Simulation summary

- tetragonal yttrium palladium antimonide (YPd7Sb2) [No. 139]: r²SCAN G-modulus 33.2 GPa, modulus of elasticity 91.8 GPa, Poisson's ratio ν 0.38, ρ 9.69 g/cm^3, bulk modulus −V(∂P/∂V) 130 GPa, universal anisotropy index A^U 2.0
- orthorhombic Sr-Rh-Ga compound Sr4RhGa3 [No. 25]: r²SCAN G-modulus 19.1 GPa, modulus of elasticity 48.4 GPa, Poisson's ratio ν 0.27, ρ 4.61 g/cm^3, bulk modulus −V(∂P/∂V) 33.8 GPa, universal anisotropy index A^U 0.70
- tetragonal yttrium nickel aluminum silicide (Y2Ni4AlSi3) [No. 115]: r²SCAN G-modulus 70.6 GPa, modulus of elasticity 182 GPa, Poisson's ratio ν 0.29, ρ 5.81 g/cm^3, bulk modulus −V(∂P/∂V) 144 GPa, universal anisotropy index A^U 0.31
- cubic Ca4P2Te [No. 227]: r²SCAN+rVV10 G-modulus 9.0 GPa, modulus of elasticity 25.1 GPa, Poisson's ratio ν 0.39, ρ 2.51 g/cm^3, bulk modulus −V(∂P/∂V) 38.9 GPa, universal anisotropy index A^U 2.5
- monoclinic C14H15N3O [No. 4]: r²SCAN+rVV10 G-modulus 5.3 GPa, modulus of elasticity 14.1 GPa, Poisson's ratio ν 0.32, ρ 1.38 g/cm^3, bulk modulus −V(∂P/∂V) 12.7 GPa, universal anisotropy index A^U 2.1
- monoclinic calcium silver tin fluoride (CaAg2SnF8) [No. 10]: r²SCAN G-modulus 15.9 GPa, modulus of elasticity 41.4 GPa, Poisson's ratio ν 0.30, ρ 5.05 g/cm^3, bulk modulus −V(∂P/∂V) 19.8 GPa, universal anisotropy index A^U 4.8
- orthorhombic samarium iridium boride (SmIr2B2) [No. 70]: r²SCAN G-modulus 53.1 GPa, modulus of elasticity 147 GPa, Poisson's ratio ν 0.38, ρ 12.5 g/cm^3, bulk modulus −V(∂P/∂V) 207 GPa, universal anisotropy index A^U 2.8
- monoclinic Ca-Cu-Sn compound CaCu2Sn2 [No. 12]: r²SCAN G-modulus 31.2 GPa, modulus of elasticity 81.4 GPa, Poisson's ratio ν 0.30, ρ 6.37 g/cm^3, bulk modulus −V(∂P/∂V) 68.6 GPa, universal anisotropy index A^U 0.98
- monoclinic Ca3C3S [No. 8]: r²SCAN G-modulus 33.4 GPa, modulus of elasticity 84.3 GPa, Poisson's ratio ν 0.26, ρ 2.56 g/cm^3, bulk modulus −V(∂P/∂V) 55.5 GPa, universal anisotropy index A^U 1.5
- tetragonal barium zirconium sulfide (Ba4Zr3S10) [No. 139]: r²SCAN+rVV10 G-modulus 36.2 GPa, modulus of elasticity 92.7 GPa, Poisson's ratio ν 0.28, ρ 4.27 g/cm^3, bulk modulus −V(∂P/∂V) 69.8 GPa, universal anisotropy index A^U 0.55
- monoclinic gadolinium molybdenum oxide (GdMoO5) [No. 14]: r²SCAN G-modulus 29.1 GPa, modulus of elasticity 76.9 GPa, Poisson's ratio ν 0.32, ρ 5.32 g/cm^3, bulk modulus −V(∂P/∂V) 67.0 GPa, universal anisotropy index A^U 1.1
- orthorhombic Ti-Nb compound Ti3Nb [No. 59]: r²SCAN G-modulus 28.8 GPa, modulus of elasticity 80.4 GPa, Poisson's ratio ν 0.39, ρ 5.63 g/cm^3, bulk modulus −V(∂P/∂V) 127 GPa, universal anisotropy index A^U 5.5
- cubic Rh-Ga-Sn compound RhGaSn [No. 216]: r²SCAN G-modulus 28.4 GPa, modulus of elasticity 78.9 GPa, Poisson's ratio ν 0.39, ρ 8.51 g/cm^3, bulk modulus −V(∂P/∂V) 118 GPa, universal anisotropy index A^U 0.06
- Sr2Ca2As2O [I4/mmm]: r²SCAN+rVV10 G-modulus 44.0 GPa, modulus of elasticity 106 GPa, Poisson's ratio ν 0.20, ρ 4.12 g/cm^3, bulk modulus −V(∂P/∂V) 58.9 GPa, universal anisotropy index A^U 0.12
- hexagonal Ba-Al compound Ba3Al5 [No. 194]: r²SCAN G-modulus 21.0 GPa, modulus of elasticity 52.8 GPa, Poisson's ratio ν 0.26, ρ 3.87 g/cm^3, bulk modulus −V(∂P/∂V) 36.0 GPa, universal anisotropy index A^U 0.72
- triclinic ScKHBP2O9 [No. 2]: r²SCAN G-modulus 33.3 GPa, modulus of elasticity 83.7 GPa, Poisson's ratio ν 0.26, ρ 2.79 g/cm^3, bulk modulus −V(∂P/∂V) 53.9 GPa, universal anisotropy index A^U 1.2
- orthorhombic La-Ag-Al compound LaAgAl3 [No. 63]: r²SCAN G-modulus 39.9 GPa, modulus of elasticity 103 GPa, Poisson's ratio ν 0.29, ρ 5.18 g/cm^3, bulk modulus −V(∂P/∂V) 80.5 GPa, universal anisotropy index A^U 1.0
- tetragonal MnSbO [No. 129]: r²SCAN+rVV10 G-modulus 26.6 GPa, modulus of elasticity 70.2 GPa, Poisson's ratio ν 0.32, ρ 5.50 g/cm^3, bulk modulus −V(∂P/∂V) 44.2 GPa, universal anisotropy index A^U 5.6
- triclinic C18H18AuN6NaO2S6 [No. 2]: r²SCAN+rVV10 G-modulus 4.6 GPa, modulus of elasticity 12.5 GPa, Poisson's ratio ν 0.35, ρ 2.07 g/cm^3, bulk modulus −V(∂P/∂V) 12.0 GPa, universal anisotropy index A^U 6.6
- orthorhombic V-Cr-Mn compound V5CrMn6 [No. 71]: r²SCAN G-modulus 82.1 GPa, modulus of elasticity 189 GPa, Poisson's ratio ν 0.15, ρ 6.54 g/cm^3, bulk modulus −V(∂P/∂V) 89.8 GPa, universal anisotropy index A^U 0.04
- triclinic magnesium vanadium nitride (Mg4VN4) [No. 2]: r²SCAN G-modulus 74.6 GPa, modulus of elasticity 189 GPa, Poisson's ratio ν 0.27, ρ 3.27 g/cm^3, bulk modulus −V(∂P/∂V) 134 GPa, universal anisotropy index A^U 0.58
- triclinic C5H5CoN5O3 [No. 2]: r²SCAN+rVV10 G-modulus 13.2 GPa, modulus of elasticity 34.5 GPa, Poisson's ratio ν 0.31, ρ 2.23 g/cm^3, bulk modulus −V(∂P/∂V) 21.7 GPa, universal anisotropy index A^U 5.3
- ErCoGa [Pnma]: r²SCAN G-modulus 48.3 GPa, modulus of elasticity 122 GPa, Poisson's ratio ν 0.26, ρ 9.35 g/cm^3, bulk modulus −V(∂P/∂V) 84.3 GPa, universal anisotropy index A^U 0.25
- trigonal molybdenum carbide (Mo2C) [No. 164]: r²SCAN G-modulus 151 GPa, modulus of elasticity 385 GPa, Poisson's ratio ν 0.27, ρ 9.04 g/cm^3, bulk modulus −V(∂P/∂V) 283 GPa, universal anisotropy index A^U 0.17 [measured: density 9.06 g/cm³ (Mo2C type, hexagonal, x-ray); Mo2C (Pbcn): shear modulus 139 GPa (ultrasonic pulse-echo), Poisson's ratio 0.264 (ultrasonic pulse-echo); Mo2C (phase not stated): bulk modulus 307 GPa; Mo2C (β, hcp, P63/mmc): Young's modulus 533 GPa]
- monoclinic ZnSiAsP [No. 9]: r²SCAN G-modulus 54.1 GPa, modulus of elasticity 134 GPa, Poisson's ratio ν 0.24, ρ 4.11 g/cm^3, bulk modulus −V(∂P/∂V) 85.0 GPa, universal anisotropy index A^U 0.49
- monoclinic yttrium iron aluminum carbide (Y2Fe2Al2C) [No. 12]: r²SCAN G-modulus 55.8 GPa, modulus of elasticity 139 GPa, Poisson's ratio ν 0.25, ρ 4.87 g/cm^3, bulk modulus −V(∂P/∂V) 91.0 GPa, universal anisotropy index A^U 0.93
- orthorhombic hafnium niobium boride (HfNbB2) [No. 38]: r²SCAN G-modulus 187 GPa, modulus of elasticity 442 GPa, Poisson's ratio ν 0.18, ρ 10 g/cm^3, bulk modulus −V(∂P/∂V) 232 GPa, universal anisotropy index A^U 0.16
- sodalite-type Sr4Al6O16S [No. 217]: r²SCAN G-modulus 32.8 GPa, modulus of elasticity 87.4 GPa, Poisson's ratio ν 0.33, ρ 3.27 g/cm^3, bulk modulus −V(∂P/∂V) 87.4 GPa, universal anisotropy index A^U 0.58
- CaNiC2 [Amm2]: r²SCAN G-modulus 79.9 GPa, modulus of elasticity 196 GPa, Poisson's ratio ν 0.23, ρ 4.10 g/cm^3, bulk modulus −V(∂P/∂V) 111 GPa, universal anisotropy index A^U 0.97
- Pt9CuAl2 [P4/mmm]: r²SCAN G-modulus 85.9 GPa, modulus of elasticity 231 GPa, Poisson's ratio ν 0.34, ρ 17.7 g/cm^3, bulk modulus −V(∂P/∂V) 246 GPa, universal anisotropy index A^U 0.45
- orthorhombic erbium nickel germanide (ErNiGe2) [No. 63]: r²SCAN G-modulus 41.8 GPa, modulus of elasticity 112 GPa, Poisson's ratio ν 0.34, ρ 8.96 g/cm^3, bulk modulus −V(∂P/∂V) 112 GPa, universal anisotropy index A^U 0.71
- rhombohedral cobalt gold sulfide (CoAuS2) [No. 166]: r²SCAN G-modulus 48.9 GPa, modulus of elasticity 129 GPa, Poisson's ratio ν 0.32, ρ 7.89 g/cm^3, bulk modulus −V(∂P/∂V) 109 GPa, universal anisotropy index A^U 1.9